First-principles data

Compound & Space group & System & measured & Functional & Result \\
\hline
AgSbTe2 & R-3m & (10-14) surface & - & r2SCAN+rVV10 & γ$_{surf}$ 0.40 J/m^2 \\
PbCuAsO4 & P-1 & - & - & r2SCAN+U & r2SCAN+U BTE 4ph share of heat-carrying phonon scattering at room temperature 13.7 % \\
Co1 K6 S4(11-20) slab & P6$_{3}$mc, #186 & - & - & DFT-r2SCAN & γ$_{surf}$ 0.33 J/m^2 \\
Ag1 Ga1 Te2 & I-42d, #122 & - & size of the birefringence = 0.017 (at 15000 nm), refractive index = 3.3 (chalcopyrite) & r2SCAN, of the electrons alone, at long wavelengths & refractive index anisotropy (Δn) 0.025; RI 3.150 \\